[rev-vdW-DF2] PtPdTe2S2 (Pm): average DOS within approximately ±0.2 eV of the Fermi level = 0.369 states/eV per atom
[PBE] TiAs (F-43m): average DOS within approximately ±0.2 eV of the Fermi level = 1.066 states/eV per atom, Fermi-surface average of v_F = 2.668 10⁵ m/s, G_H = 4.67 GPa, Young's modulus E in the Hill approximation = 13.73 GPa, E − E(P63/mmc) = 642.4 meV atom⁻¹, isotropic Poisson ratio (VRH) = 0.469
[PBEsol] L10 FePt (P4/mmm): average DOS within approximately ±0.2 eV of the Fermi level = 0.647 states/eV per atom, Fermi-surface average of v_F = 5.147 10⁵ m/s, spin polarization near E_F = -34.87 %, maximum site-projected spin moment = 2.855 Bohr magnetons [experiment: ordered moment = 2.8 μB (for Fe, by neutron diffraction, on a bulk sample)]
[r2SCAN] CdPbSe2 (P4mm): average DOS within approximately ±0.2 eV of the Fermi level = 0.115 states/eV per atom
[PBE] ReSeTe, two-dimensional crystal: average DOS within approximately ±0.2 eV of the Fermi level = 0.329 states/eV per atom
[PW91] Na4SrCS (P-6m2) (remark: doubtful): average DOS within approximately ±0.2 eV of the Fermi level = 0.177 states/eV per atom
[LDA] Pb2TeS (Imma): average DOS within approximately ±0.2 eV of the Fermi level = 0.273 states/eV per atom
[PBEsol] NbPt3 (Pm-3m): average DOS within approximately ±0.2 eV of the Fermi level = 1.341 states/eV per atom, Fermi-surface average of v_F = 2.550 10⁵ m/s, G_H = 89.98 GPa, Young's modulus E in the Hill approximation = 243.9 GPa, C11 = 385.8 GPa, C12 = 228.7 GPa
[PBE] Mn2CuCoGe2 (P-6m2), uniaxially strained by -0.8% along [1-100]: average DOS within approximately ±0.2 eV of the Fermi level = 0.719 states/eV per atom, spin polarization near E_F = -16.14 %, maximum site-projected spin moment = 2.868 Bohr magnetons, energy difference ΔE with respect to the unstrained lattice = 0.510 meV atom⁻¹, longitudinal stress in uniaxial tension (+) or compression (−) = -1.359 GPa
[GFN1-xTB (tight binding)] SnSi3C2Ge2 (Cm): average DOS within approximately ±0.2 eV of the Fermi level = 0.270 states/eV per atom
[PBE] La2RuAlO6 (P4/mmm): average DOS within approximately ±0.2 eV of the Fermi level = 0.283 states/eV per atom
[r2SCAN] Ru3SnC (Pm-3m), in the Mn3SnC lattice: average DOS within approximately ±0.2 eV of the Fermi level = 0.308 states/eV per atom
[r2SCAN] Hf2Nb2CN3 (Pm), (001)-plane biaxial strain: +1.5%, cell clamped out of plane: average DOS within approximately ±0.2 eV of the Fermi level = 0.253 states/eV per atom, energy difference ΔE with respect to the unstrained lattice = 10.11 meV atom⁻¹, average in-plane stress (tensile positive) = 9.479 GPa
[PBE] TaC (P3m1): average DOS within approximately ±0.2 eV of the Fermi level = 0.731 states/eV per atom
[PBE+D3(BJ)] SbNbSe4 (P-6m2): average DOS within approximately ±0.2 eV of the Fermi level = 0.719 states/eV per atom
[PBE] HfTiSi2 (Cmmm): average DOS within approximately ±0.2 eV of the Fermi level = 0.530 states/eV per atom
[LDA] TaMoSSe3 (P3m1), (0001) biaxial strain, ε = +2%: average DOS within approximately ±0.2 eV of the Fermi level = 0.457 states/eV per atom
[RPBE] BaPtSi3 (I4mm): average DOS within approximately ±0.2 eV of the Fermi level = 0.362 states/eV per atom
[LDA] Ce3Ga (Pm-3m): average DOS within approximately ±0.2 eV of the Fermi level = 3.048 states/eV per atom, Fermi-surface average of v_F = 1.476 10⁵ m/s
[LDA] CoCuAl2 (P4/mmm): average DOS within approximately ±0.2 eV of the Fermi level = 0.489 states/eV per atom, Fermi-surface average of v_F = 4.390 10⁵ m/s
[PBE] HfWCN (P3m1): average DOS within approximately ±0.2 eV of the Fermi level = 0.380 states/eV per atom, Fermi-surface average of v_F = 3.553 10⁵ m/s
[revPBE] GaAlNAs (R3m), uniaxially strained by +1% along [0001]: average DOS within approximately ±0.2 eV of the Fermi level = 0.162 states/eV per atom, Fermi-surface average of v_F = 4.899 10⁵ m/s
[PBE] TiMoSi4 (F222), uniaxially strained by +3% along [001]: average DOS within approximately ±0.2 eV of the Fermi level = 0.377 states/eV per atom, energy difference ΔE with respect to the unstrained lattice = 11.18 meV atom⁻¹, longitudinal stress in uniaxial tension (+) or compression (−) = 8.297 GPa
[PBE] HfZrC2 (R-3m), (0001) biaxial strain, ε = +2%: average DOS within approximately ±0.2 eV of the Fermi level = 0.146 states/eV per atom, energy difference ΔE with respect to the unstrained lattice = 15.44 meV atom⁻¹, average in-plane stress (tensile positive) = 9.327 GPa